Heusler ErPd2In: theory against experiment

Volume: lab: 18.63 Å³/atom (diffraction) | calculated: CHGNet 0.3.0 (machine-learned potential) 19.4 Å³/atom; DFT (r2SCAN) 18.81 Å³/atom; DFT-PBE 19.32 Å³/atom; DFT-PBEsol 18.59 Å³/atom; r2SCAN+rVV10 18.49 Å³/atom
Lattice constant a: lab: 6.68 Å (diffraction); 6.686 Å (powder X-ray diffraction) | calculated: DFT-PBEsol 6.676 Å